Computed values

With r2SCAN meta-GGA, we obtain for a (111) slab of GaTi3 (approximately 9 Å thick) a vacuum work function of 4.3 eV.

Experiment gives AgGa0.5In0.5Te2 (alloy, I-42d) a band gap of 1.14 eV (film, optical absorption). With HSE06 hybrid DFT, we obtain for Ag2InGaTe4 [I-42m] a calculated widest band gap in the vicinity of the Fermi level of 0.630 eV and a calculated energy separation between the highest filled and lowest empty states of 0.630 eV.

With rev-vdW-DF2, we obtain for a substitutional Hf impurity at the Zr site (Hf(Zr)) in tetragonal AlPdZr2 [#123] (substitution level 1/16) a mean density of states in a window of roughly ±0.4 eV centred on E_F of 0.758 states/eV per atom.

With GAM, we obtain for a substitutional Bi impurity at the Te site (Bi(Te)) (site 3 of 8) in trigonal HfPtTe8Zr2 [#156] (substitution level 1/32) (remark: doubtful) a mean density of states in a window of roughly ±0.4 eV centred on E_F of 0.312 states/eV per atom.